First-principles data

formula; space group; theory; remark; result; experiment
Se; C2/m; PET-MAD-S 1.6+D3(BJ) (machine-learned potential); -; mean atomic volume 29.7 Å³ per atom; Se (P21/c): volume = 30.28 Å³/atom (diffraction)
Sr2LuAsO6; C2/m, #12; AM05; doubtful; hole eff. mass (directional harmonic avg.) 2.117 m₀; -